Calculated properties

In the lab, Cs2Hg6S7 (P42nm) shows a = 14.063, c = 4.189 Å (tetragonal, 215 K). According to PBEsol, tetragonal Cs2Hg6S7 (space group P4_2nm, tetragonal) has a cell parameter a of 13.956 Å and a cell length c of 4.155 Å.
At the r2SCAN0 level, trigonal SrCd2Sb2 (space group P-3m1, trigonal) (lattice parameters and atomic positions from r2SCAN+rVV10) shows a calculated VBM–CBM gap of 1.4 eV.
In experiments on Ni2MnIn (Fm-3m), the volume is 13.96 Å³/atom (diffraction). At the r2SCANh level, L21 Ni2MnIn shows a volume per atom of 14 A^3/atom.
At the vdW-DF3-opt2 level, rhombohedral Na3Sn2ClF6 (space group R-3c, rhombohedral) shows a volume per atom of 17 A^3/atom.
In experiments on Bi (R-3m), the longitudinal speed of sound is 2.18 km/s (plate (bulk) velocity), the transverse speed of sound is 1.1 km/s (293 K, isotropic solid) and the Debye temperature is 120 K (rhombohedral, calorimetric). According to BLYP, alpha-Bi has a v_L of 1.66 km/s, a v_T of 0.877 km/s and a Debye temperature θ_D of 67.8 K.
In the lab, MgWO4 (P2/c) shows a highest zone-centre phonon of 916.8 cm⁻¹ (wolframite, highest Raman-active mode (Ag); infrared modes not listed, Raman spectroscopy). At the r2SCAN+D3 level, monoclinic MgWO4 (remark: without LO-TO splitting) shows a highest optical phonon frequency at Γ of 927 cm^-1.
Measurements on AuSn (P63/mmc) find a formation enthalpy of -30.51 kJ/mol (273 K, liquid-metal solution calorimetry). At the RPBE level, delta-AuSn (space group P6_3/mmc, hexagonal) shows a ΔH_f of -0.2 eV/atom.
When Sr2MgSi2O7 (P-421m) is measured, the formation enthalpy is -921.74 kcal/mol (298 K). At the rVV10 level, melilite-type Sr2MgSi2O7 shows a ΔH_f of -3.1 eV/atom.
According to PBE0, orthorhombic RbCu2VS4 (space group Ama2, orthorhombic) has a ΔH_f of -1.0 eV/atom.
At the r2SCAN level, tetragonal Hf2Au (space group I4/mmm, tetragonal) shows a ΔH_f of -0.5 eV/atom.
Measurements on YCl3 (C2/m) find a = 6.92, b = 11.94, c = 6.44 Å (diffraction, on the paper's own axes). At the B3LYP level, YCl3 (space group C2/m) (remark: it relaxed far from the starting structure) shows a cell parameter a of 7.063 Å, a lattice constant b of 12.234 Å, a cell length c of 9.918 Å and a ∠(a, c) of 103.94 °.
According to B3LYP, monoclinic NbF5 (space group C2/m, monoclinic) (remark: it relaxed far from the starting structure) has a calculated minimum direct band gap of 7.34 eV.
In the lab, CaMg(CO3)2 (R-3) shows a static permittivity of 8 (dolomite). At the RPBE level, dolomite CaMg(CO3)2 (space group R-3) shows a total (electronic + ionic) dielectric constant of 9.
At the r2SCAN level, monoclinic Rb2Zn3(SeO3)4 (space group P2_1/c, monoclinic) shows a ΔH_f of -1.3 eV/atom.
Measurements on PdPb2 (I4/mcm) find a Debye temperature of 152 K (calorimetric, low-temperature specific heat). At the revTPSS level, PdPb2 (space group I4/mcm) shows a v_L of 3.02 km/s, a v_T of 1.41 km/s and a Debye temperature θ_D of 166 K.
As measured, Li2O (Fm-3m) has a volume of 8.19 Å³/atom (diffraction). At the B3LYP level, cubic Li2O (space group Fm-3m, cubic) shows a volume per atom of 8 A^3/atom.
In the lab, Si (Fd-3m) shows a band gap of 1.1 eV (bulk). According to HSE06 with spin-orbit coupling, diamond cubic Si (space group Fd-3m) (on the r2SCAN structure) has a calculated VBM–CBM gap of 1.1 eV.
In the lab, CsIO3 (phase not stated) shows a formation enthalpy of -526.3 kJ/mol (298 K). According to r2SCAN, CsIO3 (space group R3m) has a ΔH_f of -1.1 eV/atom.
In the lab, ScAlO3 (Pnma) shows a bulk modulus of 218 GPa (orthorhombic perovskite, 298 K). According to r2SCAN, Reuss's bound at 300 K, ScAlO3 perovskite has a K_0 of 216 GPa.
When LaPO4 (P21/c) is measured, the bulk modulus is 117 GPa (polycrystal). According to RPA, monazite LaPO4 (using the r²SCAN-relaxed structure) has a K_0 of 126 GPa.
At the vdW-DF2 level, Be4Si2O7(OH)2 (space group Cmc21) shows a C33 of 235 GPa, a C44 of 90.9 GPa and a C66 of 61.1 GPa.
At the AM05 level, monoclinic KInS2 (space group C2/c, monoclinic) shows a cell parameter a of 11.087 Å, a lattice constant b of 11.088 Å, a cell length c of 15.126 Å and a ∠(a, c) of 100.60 °.
When VPt2 (Immm) is measured, a = 2.724 Å (X-ray powder diffraction, on the paper's own axes). At the r2SCAN level, MoPt2-type VPt2 (space group Immm, orthorhombic) shows a cell parameter a of 2.739 Å, a lattice constant b of 3.825 Å and a cell length c of 8.388 Å.
At the BEEF-vdW level, alpha-Ag3VO4 shows a ΔH_f of -1.2 eV/atom.
Measurements on La3Te4 (I-43d) find a = 9.634 Å (Th3P4 type). At the r2SCAN0 level, Th3P4-type La3Te4 shows a cell parameter a of 9.686 Å.
At the revPBE+D3 level, half-Heusler ZrCoSb shows a calculated VBM–CBM gap of 1.1 eV.
In the lab, ZnCO3 (R-3c) shows a formation enthalpy of -194.2 kcal/mol, or -1.684 eV/atom (298 K). According to revPBE, calcite-type ZnCO3 has a ΔH_f of -1.3 eV/atom.
According to rVV10, Ni2ZrAl (space group Fm-3m) has a spin magnetic moment μ_S on the nickel atom of 0.00 μ_B.
According to LDA, Na2SO4-V has an ε_∞ of 2.34.
Experimentally, CsPbI3 (Pnma) has a formation enthalpy of -538.9 kJ/mol (solution calorimetry in DMSO). According to r2SCAN+rVV10, γ-CsPbI3 (space group Pnma) has a ΔH_f of -1.2 eV/atom.
In the lab, CdCO3 (R-3c) shows a bulk modulus of 98 GPa (powder, 295 K, X-ray P-V data to 7.3 GPa). At the revPBE level, otavite (CdCO3) (space group R-3c, rhombohedral) shows a K_0 of 79 GPa.
According to PBE0, orthorhombic CsNbB2O6 (space group Pmn2_1, orthorhombic) has a calculated minimum direct band gap of 6.09 eV.